DFT results

compound; symmetry; system; experiment; method; remark; result
CuSrSb; P63/mmc; spin polarisation off; -; r2SCAN+rVV10; -; heat of formation -0.8 eV per atom
(001)-oriented PbBi5O19N4F surface; P1; -; -; band alignment in G0W0 (on r2SCAN's bands); from the mean of two unlike faces; "E_vac − E_VBM at the G0W0 level 9.17 eV; depth of the G0W0 quasiparticle conduction band edge below the vacuum level 6.44 eV"
Bi16Cu4Ni14Mg5Li6; R-3m; -; -; r2SCAN+rVV10; -; "decomposition energy (negative if stable) 88 meV atom⁻¹; D(E_F) 0.37 per eV per atom"
Hg2Ag3NaGe2S8; P-4; -; -; DFT-r2SCAN; -; V/N 24 Å³/atom
Hf4RbN5; P63mc; -; -; DFT-r2SCAN; -; "shear elastic modulus 108 GPa; elastic modulus 269 GPa"
SnZnAgLiTe4; I-4; -; -; G0W0@r2SCAN (with r2SCAN's spin-orbit coupling added); -; "calculated smallest direct gap from G0W0 with spin-orbit coupling 1.44 eV; calculated energy of the minimum direct gap above E_g in G₀W₀ with SO coupling 0.00 eV"
PdCs8I6; Pm-3m; -; -; r2SCAN+rVV10; -; B_0 12 GPa
thallium triborate; C2/c; -; -; DFT-r2SCAN; -; calculated energy band gap 4.0 eV
LaLi6Sb2As; R3m; -; -; r2SCAN+rVV10; -; calculated energy band gap 0.6 eV
CaN7; C2/m; -; -; r2SCAN, for its lowest face; -; "surface energy γ 0.10 J/m^2; workfunction ϕ 2.82 eV"
RhEuAsF; P4/nmm; -; -; DFT-r2SCAN; -; V/N 18 Å³/atom
ZrZnK2Se3S; Pm; -; -; DFT-r2SCAN; -; B_0 39 GPa
yttrium gallium garnet; Ia-3d; -; optical gap = 5.93 eV (8 K, host exciton peak), density = 5.79 g/cm³ (single crystal); r2SCANh; -; "calculated direct gap E_g^dir 5.22 eV; mass per unit volume 5.83 g/cm3; decomposition energy (negative if stable) -49 meV atom⁻¹"
YSiTe3; R-3; -; -; r2SCAN+D4; -; "shear elastic modulus 14 GPa; elastic modulus 34 GPa"
(012)-oriented Fe7Mn2Si3 surface; P-1; -; -; DFT-r2SCAN; -; surface energy σ 1.9 J/m^2
spinel MgY2Te4; -; -; -; DFT-r2SCAN; -; electronic contribution to the dielectric constant from r2SCAN 6.83
ReW7Ca7RbO32; P-4; -; -; r2SCANh; -; magnetic moment per atom 0.0 μ_B/atom
Al2SeO6; P42/mnm; -; -; DFT-r2SCAN; -; V/N 9 Å³/atom
CdMg2O3; P-3m1; -; -; the study of doping limits (r2SCAN, against HSE06's band edges); -; "E_CBM − E_pin for n-type doping 0.36 eV; E_pin(p-type) − E_VBM 0.65 eV"
Ta2Pt2Cu3O12; Pn-3; -; -; r2SCAN+U; -; "mass per unit volume 8.99 g/cm3; decomposition energy (negative if stable) 22 meV atom⁻¹"
scheelite-type yttrium arsenate; -; -; YAsO4 (I41/amd): volume = 12.40 Å³/atom (diffraction); DFT-r2SCAN; -; V/N 12 Å³/atom
YOsIr; Imma; (121) surface; -; DFT-r2SCAN; -; surface energy σ 2.2 J/m^2
GaNiCoMn; F-43m; -; -; DFT-r2SCAN; -; B_0 180 GPa
GaCu7Ni4; P63; -; -; DFT-r2SCAN; -; B_0 180 GPa